crystal & space group & method & remark & ΔH$_{f}$ [eV atom⁻¹] & measured \\
\hline
Cd$_{6}$S$_{3}$Se$_{2}$Te & P4/mmm & GGA-PBE & - & -0.41 & - \\
Ni$_{2}$NBr & P3m1 & r²SCAN & doubtful: it includes the strain energy of another functional's geometry & 0.20 & - \\
Lu$_{3}$TaO$_{7}$ & Cmmm & GGA-PBEsol & doubtful: it includes the strain energy of another functional's geometry & -3.41 & - \\
TaCrN$_{2}$ & P$\bar{3}$m1 & GGA-PBE & - & -0.66 & - \\
Ca$_{5}$Si$_{3}$ & I4/mcm & GGA-PBEsol & - & -0.52 & formation enthalpy = -442.4 kJ/mol, or -0.5731 eV/atom (powder, 298 K, Knudsen effusion mass spectrometry and microbalance) \\
K$_{8}$SeO$_{3}$ & Pm$\bar{3}$m & GGA-PBEsol & doubtful: it includes the strain energy of another functional's geometry & -0.99 & - \\
InGaScAlSe$_{6}$ & R3 & WC & - & -0.87 & - \\
Ti$_{3}$Si$_{3}$N$_{8}$ & P$\bar{6}$ & PET-OMat-S+D3(BJ) (machine-learned potential) & - & -1.23 & - \\